First-principles data

| compound | symmetry | system | method | mean atomic volume [Å³/atom] | experiment |
|---|---|---|---|---|---|
| monoclinic ordered PbSn₃Se₃.₅S₀.₅ | Cm, No. 8 | (010)-plane biaxial strain: +1% | r2SCAN+rVV10 | 27.3 | - |
| hexagonal MgHCl | P6₃/mmc, No. 194 | (112̄0)-plane biaxial strain: +2.25% | GGA-PBEsol | 20.0 | - |
| Co2HfSi2 | I4/mmm | +2% uniaxial strain along [110] | r²SCAN | 13.2 | - |
| trigonal Ga₄AlBAs₆ | P3m1, No. 156 | (112̄0)-plane biaxial strain: +1% | GGA-PBEsol | 21.8 | - |
| K2ZnCl4 | C2/m | - | SevenNet-0+D3(BJ) (machine-learned potential) | 24.8 | K2ZnCl4 (Pna21): volume 28.69 Å³/atom (diffraction) |
| TaZn3 | I4/mmm | - | GGA-PBEsol | 14.7 | - |
| tetragonal ZrNi₂In₅ | I4/mmm, No. 139 | - | r²SCAN | 18.7 | - |
| CH4N2Se | P21212 | at 2 GPa | rVV10 | 10.4 | - |
| monoclinic Sn₃C₄ | C2/m, No. 12 | - | r²SCAN | 14.8 | - |
| GeSi7 | P-4m2 | - | SevenNet-0 (machine-learned potential) | 20.8 | - |
| tetragonal CaRuCuSi₂ | I4̄m2, No. 119 | - | r²SCAN | 16.3 | - |
| monoclinic Sr₂BiSbO₄BrCl | Pm, No. 6 | external pressure of 2 GPa | HSE | 21.3 | - |
| normal spinel MgAl₂O₄ | - | under uniaxial strain of +1.5% in the [111] direction | rigid-ion Morse (force field) | 9.5 | unstrained MgAl2O4 (Fd-3m): volume 9.87 Å³/atom (diffraction) |
| triclinic ordered FeSi₄As₁.₅P₂.₅ | P1, No. 1 | P1 chemical order, 53% hetero-pairs | PET-OMat-S (machine-learned potential) | 16.9 | - |
| Pt5Cu7 | Cm | +3% biaxial strain in the (001) plane | GGA-PBEsol | 13.2 | - |
| trigonal IrCoCu₂Al₆ | P3̄m1, No. 164 | P3̄m1 chemical order, 0% hetero-pairs | GGA-PBEsol | 14.5 | - |
| monoclinic PdPt₄ | C2/m, No. 12 | - | GGA-PBEsol | 14.9 | - |
| monoclinic Zr₄Ti₄CuAg₃ | Cm, No. 8 | (010)-plane biaxial strain: +1.5% | r²SCAN | 19.0 | - |
| Sc3CoPb3Ge2 | P-62m | - | PET-OMat-S (machine-learned potential) | 21.6 | - |
| Ge9C | I-4 | - | HSE | 20.2 | - |
| InGaSe2 | Fd-3m | - | r²SCAN | 23.4 | - |
| rhombohedral ordered Hg₀.₈Zn₀.₂S₀.₈Se₀.₂ | R3m, No. 160 | - | GGA-PBEsol | 24.9 | - |
| Ta3Pd | Cmmm | at 8 GPa | TPSS | 16.5 | - |
| orthorhombic Gd₄SnPTe₂ | Imma, No. 74 | C2/m chemical order, 62% hetero-pairs | GGA-PBEsol | 27.7 | - |